Within DFT (r2SCAN), the (10-10) face of rhombohedral Nb₃V₃Pt₂ in R32 (4.0 Å thick film) is found to have a mean density of states in a window of roughly ±0.2 eV centred on EF of 1.020 states/eV per atom.

cubic Ni in Fm-3m was studied in DFT-PBEsol, where its mean density of states in a window of roughly ±0.2 eV centred on EF equals 1.684 states/eV per atom, its mean Fermi velocity ⟨vF⟩ equals 2.801 10⁵ m/s, its spin polarisation in the vicinity of the Fermi level equals -80.01 % and its highest spin moment of any atom equals 0.604 Bohr magnetons. In the lab, Ni (Fm-3m) shows an ordered moment of 0.6 μB (for Ni, reduced to saturation at 0 K).

Within hybrid DFT (HSE06), the (11-20) face of rhombohedral Ti in R-3m (5.8 Å thick film) is found to have a mean density of states in a window of roughly ±0.2 eV centred on EF of 0.623 states/eV per atom.

The (100) surface of Nb2Ti3C5 in C2/m (17.8 Å film) was studied in HISS, where its mean density of states in a window of roughly ±0.2 eV centred on EF equals 0.197 states/eV per atom.

tetragonal SmRh₂Ge₂ in I4/mmm was studied in DFT-PBEsol, where its mean density of states in a window of roughly ±0.2 eV centred on EF equals 1.974 states/eV per atom, its spin polarisation in the vicinity of the Fermi level equals 81.32 % and its highest spin moment of any atom equals 5.585 Bohr magnetons.

The (110) face of tetragonal Ca₂PdIn in P4/mmm (9.9 Å thick film) was studied in hybrid DFT (HSE06), where its mean density of states in a window of roughly ±0.2 eV centred on EF equals 0.360 states/eV per atom.

Within DFT-PBEsol, TiNi8 in I4/mmm is found to have a mean density of states in a window of roughly ±0.2 eV centred on EF of 1.204 states/eV per atom, a spin polarisation in the vicinity of the Fermi level of -45.06 % and a highest spin moment of any atom of 0.314 Bohr magnetons.

Within hybrid DFT (HSE06), the (11-20) surface of CrMoCN in P3m1 (7.0 Å film) is found to have a mean density of states in a window of roughly ±0.2 eV centred on EF of 0.333 states/eV per atom.